Computed values

With LDA, we obtain for AgCrSSe (R3m) (+1.5% uniaxial strain along [0001]) a maximum local spin moment of 3.171 μB.
With r2SCAN, we obtain for Cr3O6V (R3, rhombohedral) a maximum local spin moment of 2.870 μB.
Calculations on Cd4MnS5 (R3m, rhombohedral) (-2% biaxial strain in the (0001) plane) with LDA yield a maximum local spin moment of 3.959 μB, a strain energy per atom of 6.369 meV per atom and a half-trace of the in-plane stress tensor (compression negative) of -2.136 GPa.
Calculations on ZnMnPO5 (C2/c) with r2SCAN yield a maximum local spin moment of 3.780 μB.
With PBE, we obtain for MnGeO4 (Cmmm) (+3% shear strain between [001] and [010]) a maximum local spin moment of 2.612 μB, a strain energy per atom of 4.200 meV per atom and a shearing stress of 4.641 GPa.
With PBE+U, we obtain for CaMnF4 (I4/mcm) a maximum local spin moment of 4.690 μB.
Calculations on S4SnV (P-3m1, trigonal) with PBE+rVV10L yield a maximum local spin moment of 1.112 μB.
Calculations on cobalt sulfate (CoSO4) (Cmcm, orthorhombic) (+2.4% biaxial strain in the (100) plane) with RPBE yield a maximum local spin moment of 2.581 μB. As measured, unstrained CoSO4 (α, Cmcm) has an ordered moment of 3.3 μB (for Co, 4.2 K).
With r2SCAN, we obtain for Ba2LaO6Ru (P-1, triclinic) a maximum local spin moment of 2.099 μB. Experiment gives it an ordered moment of 1.96 μB (powder, for Ru, neutron diffraction).
With PBE+D3(BJ), we obtain for Mo3ReS5Se3 (P3m1, trigonal) (+1.6% biaxial strain in the (0001) plane) (remark: doubtful) a maximum local spin moment of 0.289 μB.
With PBE+U, we obtain for Fe3MnO7Si (P63, hexagonal) a maximum local spin moment of 3.740 μB.
With PBE+U, we obtain for Cs2TlFeF6 (Fm-3m) a maximum local spin moment of 4.410 μB.
With PBE, we obtain for Ge7Ni16Ta6 (Fm-3m, cubic) a maximum local spin moment of 0.000 μB.
Calculations on rutile iron(II) fluoride (+1% biaxial strain in the (001) plane) with WC yield a maximum local spin moment of 3.766 μB. Measurements on unstrained FeF2 (rutile, P42/mnm) find an ordered moment of 4.05 μB (powder, for Fe, neutron diffraction).
Calculations on Mn5S4Se (R3m) with PBE yield a maximum local spin moment of 4.725 μB.
Calculations on chromium sulfide bromide (CrSBr) (Pmmn, orthorhombic) with rVV10 yield a maximum local spin moment of 2.905 μB. As measured, it has an ordered moment of 3.09 μB (orthorhombic FeOCl-type, for Cr, 1.8 K, neutron powder diffraction).
Calculations on ramsdellite manganese dioxide (+1.5% biaxial strain in the (001) plane) with PBE+U yield a maximum local spin moment of 2.913 μB. In the lab, unstrained MnO2 (rutile, P42/mnm) shows an ordered moment of 2.34 μB (for Mn, neutron scattering).
With PBE+U, we obtain for Co2F3LiO (R3m, rhombohedral) a maximum local spin moment of 2.730 μB.
Calculations on Ba2BiMn2Sb3 (Immm, orthorhombic) (-1.5% biaxial strain in the (001) plane) with PBE yield a maximum local spin moment of 3.761 μB, a strain energy per atom of 3.504 meV per atom and a half-trace of the in-plane stress tensor (compression negative) of -1.197 GPa.
Calculations on Cr2N8Ta5W (Cm, monoclinic) (on the lattice of WMo5Cr2N8) with HSE06 (remark: doubtful: the run may have ended in a false, metastable or unconverged electronic or spin state) yield a maximum local spin moment of 0.539 μB.
Calculations on Eu2Pb5Rh3 (Cmc21, orthorhombic) with PBE+U yield a maximum local spin moment of 6.740 μB.
Calculations on Ca4Mn6MoO16 (Fmm2, orthorhombic) with PBE+U yield a maximum local spin moment of 3.720 μB.
With HSE06, we obtain for MoTe4Ti (P4/mmm, tetragonal) (+0.75% biaxial strain in the (001) plane) a maximum local spin moment of 1.905 μB.
With RPBE, we obtain for CHfNV (P4/mmm, tetragonal) (remark: doubtful) a maximum local spin moment of 1.205 μB.